Computed values

## BaAlSiH in P3m1
GLLB-SC results
electron effective mass: 0.37 mₑ

## AlB2-type HfB2 in P6/mmm
r2SCAN results
cell volume per atom: 9.9 Å³/atom
observed: volume 9.90 Å³/atom (diffraction)